{"formula": "Ba5CuC2O2", "sg": "Pm, no. 6", "xc": "r2SCAN", "E_f [eV per atom]": -1.11}
{"formula": "LaYGa2O6", "sg": "P4/mmm, no. 123", "xc": "r2SCAN", "magnetization M [μB per atom]": 0.00}
{"formula": "Zr3Co", "sg": "Cmcm, no. 63", "xc": "r2SCAN", "ρ [g/cm3]": 6.93, "formation energy with respect to competing phases [meV atom⁻¹]": 24, "atomisation energy per atom [eV per atom]": 5.58, "total DOS at the Fermi energy [per eV per atom]": 0.98, "measured": "density 7.07 g/cm³ (PuBr3 (BRe3) type)"}
{"formula": "LaGaTe3", "sg": "Pmn21", "xc": "r2SCAN+rVV10", "E_f [eV per atom]": -1.12}
{"formula": "O1-cobalt dioxide", "sg": "P-3m1, no. 164", "case": "double counting: following, kelvin: 600", "xc": "PBEsol+DMFT at 600 K", "magnetic-ion share of the DOS at whichever edge of that gap has the smaller share [%]": 0.00}
{"formula": "Rh2RuO6", "sg": "P42/mnm, no. 136", "xc": "r2SCAN", "ρ [g/cm3]": 7.16, "formation energy with respect to competing phases [meV atom⁻¹]": -8, "atomisation energy per atom [eV per atom]": 4.87, "total DOS at the Fermi energy [per eV per atom]": 0.35}
{"formula": "LaBiHfO5", "sg": "P-4, no. 81", "case": "non-spin-polarized", "xc": "r2SCAN+rVV10", "computed min. direct gap [eV]": 1.64}
{"formula": "silver gallium oxide", "sg": "I-42d, no. 122", "xc": "AFQMC on cohesion (against r2SCAN)", "auxiliary-field quantum Monte Carlo correction to the cohesive energy [eV per atom]": 0.03}
{"formula": "Ca3Co5Al2Si5", "sg": "I4mm", "xc": "r2SCAN", "incompressibility [GPa]": 114}
{"formula": "Al2B", "sg": "P2/m", "xc": "r2SCAN", "cell volume per atom [Å3/atom]": 12.8}
{"formula": "Ir3Pt2P2", "sg": "Pmmn, no. 59", "xc": "r2SCAN+rVV10", "ρ [g/cm3]": 16.83, "formation energy with respect to competing phases [meV atom⁻¹]": 10, "atomisation energy per atom [eV per atom]": 6.42, "total DOS at the Fermi energy [per eV per atom]": 0.35}
{"formula": "AgAlI4", "sg": "I-4, no. 82", "case": "(0 0 1)-oriented surface", "xc": "r2SCAN", "surface energy per unit area [J/m2]": 0.11}
{"formula": "TiGe3N5", "sg": "P21/m, no. 11", "xc": "r2SCAN", "ρ [g/cm3]": 5.08, "formation energy with respect to competing phases [meV atom⁻¹]": 106, "atomisation energy per atom [eV per atom]": 4.93, "total DOS at the Fermi energy [per eV per atom]": 0.09}
{"formula": "VAl3C3", "sg": "P63/mmc, no. 194", "xc": "r2SCAN", "incompressibility [GPa]": 183}
{"formula": "BaAgSb", "sg": "P-6m2, no. 187", "xc": "r2SCAN+rVV10", "cell volume per atom [Å3/atom]": 31.4, "measured": "BaAgSb (P63/mmc): volume 30.99 Å³/atom (diffraction)"}
{"formula": "TaMnAl", "sg": "Cmcm, no. 63", "case": "(1 3 1)-oriented surface", "xc": "r2SCAN", "surface energy per unit area [J/m2]": 2.41}
{"formula": "Ca2PtHgAs2", "sg": "Pmmn, no. 59", "xc": "r2SCAN+rVV10", "formation energy with respect to competing phases [meV atom⁻¹]": 50, "total DOS at the Fermi energy [per eV per atom]": 0.03}
{"formula": "Ni4PdPt", "sg": "Pmm2, no. 25", "case": "(1 1 3)-oriented surface", "xc": "r2SCAN", "surface energy per unit area [J/m2]": 1.75}
{"formula": "AgCuI2", "sg": "I-42d", "case": "(114) surface", "xc": "r2SCAN+rVV10", "remark": "perhaps lowered by a distortion", "surface energy per unit area [J/m2]": 0.25}
{"formula": "Ti3Mn3Sn2", "sg": "Pn-3m, no. 224", "xc": "r2SCAN", "largest atom-resolved magnetic moment [μB]": 3.56, "saturation magnetization [T]": 0.50, "absolute spin polarisation at the Fermi level [%]": 1}
{"formula": "Ti12Mn12N5", "sg": "F-43m, no. 216", "xc": "r2SCAN", "remark": "the magnetic order is undecided", "magnetization M [μB per atom]": 0.26}
{"formula": "Li2Mn2Te3", "sg": "P-3m1, no. 164", "xc": "r2SCAN+rVV10", "magnetization M [μB per atom]": 0.00}
{"formula": "BaFe2Ge2", "sg": "I4/mmm, no. 139", "case": "(1 0 5)-oriented surface", "xc": "r2SCAN", "surface energy per unit area [J/m2]": 0.88}
{"formula": "Fe2Co3Ge", "sg": "P-3m1, no. 164", "case": "(01-12)-oriented surface", "xc": "r2SCAN", "surface energy per unit area [J/m2]": 2.19}